Simulation summary

Within MS2, L12 Ni3Fe (Pm-3m) (+4.5% biaxial strain in the (111) plane) (remark: doubtful: the run may have ended in a false, metastable or unconverged electronic or spin state) is found to have a net spin moment of 1.3 Bohr magnetons per atom. Experimentally, unstrained Ni3Fe (Pm-3m) has a saturation moment per atom of 1.183 μB (magnetic induction).

X2 phase O5SiY2 (-1% equibiaxial strain in (001)) was studied in r2SCAN, where its E_strain equals 2.185 meV/atom and its mean in-plane stress σ_∥ (positive = tensile) equals -2.315 GPa.

C12H12Cl4AuN2 (P-1) was studied in rVV10 (remark: doubtful: a missing or small moment may come from starting with too little spin, or none), where its formation enthalpy equals -0.2 eV atom⁻¹.

21H-CSi (P3m1) (+3% equibiaxial strain in (0001)) was studied in r2SCAN, where its a-axis length equals 3.171 Å, its c lattice constant equals 52.60 Å, its density equals 3.052 g/cm3, its mean nearest-neighbour distance equals 1.893 Å, its shortest C–neighbor distance in the first coordination shell equals 1.891 Å and its longest C bond length in the first coordination shell equals 1.932 Å. Experimentally, unstrained CSi (19H, P3m1) has a = 3.079, c = 47.85 Å. Experimentally, unstrained CSi (α (2H), P63mc) has a density of 3.18 g/cm³ (single crystal, whiskers).